Computed values

PBE0 run on LiBaBi (space group P-6m2) finished: computed Eg = 1.48 eV
DFT-LDA run on Mn2SnMoO7 (space group #8), (001) plane strained biaxially by +2% finished: lattice parameter a = 6.816 Å, unit-cell parameter b = 8.723 Å, unit cell dimension c = 5.223 Å, ρ = 4.838 g/cm³, mean nearest-neighbor separation = 1.884 Å, shortest Sn–X distance (X in the first shell) = 1.956 Å
PET-OMat-S (machine-learned potential) run on CsCl-type TiOs (remark: without LO-TO splitting) finished: highest Γ-point phonon frequency = 220 cm-1
DFT (PBEsol) run on TmZrSb (space group I4/mmm) finished: cell volume per atom = 24.8 Å^3/atom
DFT (PBE) run on Sr2HgB2O6 (space group R-3m) (remark: doubtful) finished: hole effective mass (harmonic mean over directions) = 1.354 m_0
DFT (PBE) run on CoAg2Cu (space group #187) finished: D(E) averaged from about 0.2 eV below to about 0.2 eV above EF = 0.706 states/eV per atom, average Fermi velocity = 4.476 10⁵ m/s, spin polarisation in the vicinity of the Fermi level = -54.86 %, largest on-site spin moment = 1.803 μB
SevenNet-0+D3(BJ) (machine-learned potential) run on HfTiN2Cl2 (space group #25) finished: frequency of the lowest Γ-point optical mode (negative values denote imaginary frequencies) = 49.14 cm-1
PBE+D3 run on KLaSn2O6 (space group P4/mmm) finished: electron band mass = 0.19 m_0
DFT (r2SCAN) run on ThOs2 (space group #227) finished: cell volume per atom = 19.0 Å^3/atom; vs measured: volume = 19.04 Å³/atom (diffraction)
SevenNet-l3i5 (machine-learned potential) run on wurtzite InP (space group P63mc), +0.8% uniaxial strain along [1-100] (remark: without LO-TO splitting) finished: highest Γ-point phonon frequency = 330 cm-1; vs measured: InP (F-43m): highest zone-centre phonon = 304 cm⁻¹ (at room temperature, by Raman scattering, on a single crystal)
DFT (PBEsol) run on Zr2HfN3 (space group #71) finished: computed Eg = 0.00 eV
SCAN run on Heusler LiAg2Sn finished: computed Eg = 0.00 eV